Computed values

Formula; Space group; System; Theory; Remark; Result; observed
TiSiC₂; P3m1, trigonal; -; LDA; -; average electron effective mass 0.74 m_0; -
HfN; P6₃/mmc, hexagonal; +0.5% biaxial strain in the (0001) plane; r²SCAN; doubtful: it includes the strain energy of another functional's geometry; ΔE vs. the undeformed cell 0.633 meV/atom; -
ordered Hf₀.₅Ti₀.₅Ge; P2₁/m, monoclinic; -; SevenNet-l3i5 (machine-learned potential); -; E_form -0.63 eV per atom; -
ordered Sn₀.₂Si₀.₈C; R3m, rhombohedral; -1.6% uniaxial strain along [0001]; MACE-MPA-0 (machine-learned potential); -; "ΔE vs. the undeformed cell 3.918 meV/atom; longitudinal stress in uniaxial tension (+) or compression (−) -6.857 GPa"; -
wurtzite AlSb; P6₃mc, hexagonal; +1.2% biaxial strain in the (11-20) plane; PBE; -; volume 30.8 Å3/atom; unstrained AlSb (F-43m): volume = 28.86 Å³/atom (diffraction)
GeSe; -; nanosheet, +2% biaxial strain in its plane; HSE06@PBE; -; EA 3.31 eV; -
ordered Ge₂.₅Si₀.₅N₄; I4̄, tetragonal; +6.75% shear strain between [100] and [001]; PBE; -; "ΔE vs. the undeformed cell 24.42 meV/atom; shear stress 10.23 GPa"; -
thiospinel Co₂NiS₄; -; -; PBE; doubtful: it includes the strain energy of another functional's geometry; E_form -0.46 eV per atom; -